First-principles data

cubic lead hafnate [No. 221], initial space group: Pm-3m / r2SCAN meta-GGA / calculated smallest direct gap: 2.929 eV [experiment: PbHfO3 (perovskite, Pbam): band gap = 3.4 eV (optical measurement)]
BaTiO₂S [No. 123], at 10 GPa / HSE03 / calculated smallest direct gap: 1.598 eV
Hf₃TiO₈ [No. 115], at 16 GPa / PBE0 / calculated smallest direct gap: 4.643 eV
Li2TeO3 [Cc] / HSE06@PBE / calculated smallest direct gap: 4.210 eV